{"formula": "VW2Cr3", "sg": "P4/mmm", "xc": "r²SCAN", "computed band gap including spin-orbit coupling [eV]": 0.00}
{"formula": "Ac2Mn2As2O3", "sg": "I4/mmm", "xc": "r²SCAN", "computed band gap including spin-orbit coupling [eV]": 0.00}
{"formula": "MoRhPt3", "sg": "Cm", "xc": "r²SCAN", "computed band gap including spin-orbit coupling [eV]": 0.00}
{"formula": "Hf6Co5Ru", "sg": "Immm", "xc": "r²SCAN", "computed band gap including spin-orbit coupling [eV]": 0.00}
{"formula": "Pd2BiSb", "sg": "P-6m2", "xc": "HSE06", "computed band gap including spin-orbit coupling [eV]": 0.00}
{"formula": "Sc5Ga2Sb2", "sg": "Cmce", "xc": "r²SCAN", "computed band gap including spin-orbit coupling [eV]": 0.00}
{"formula": "HfGe", "sg": "Fm-3m", "xc": "r²SCAN", "computed band gap including spin-orbit coupling [eV]": 0.00, "experiment": "HfGe (Pnma): band gap 0 eV (metallic, no gap)"}
{"formula": "CaIrAl2", "sg": "Cmcm", "xc": "r²SCAN", "computed band gap including spin-orbit coupling [eV]": 0.00}
{"formula": "SrFePu2N4", "sg": "Cmcm", "xc": "r²SCAN", "computed band gap including spin-orbit coupling [eV]": 0.00}
{"formula": "PuGa6", "sg": "P4/nbm", "xc": "r²SCAN", "computed band gap including spin-orbit coupling [eV]": 0.00}
{"formula": "Zr2Au6In", "sg": "C2/m", "xc": "r²SCAN", "computed band gap including spin-orbit coupling [eV]": 0.00}
{"formula": "BaSn2Te4", "sg": "I422", "xc": "HSE06", "computed band gap including spin-orbit coupling [eV]": 0.00}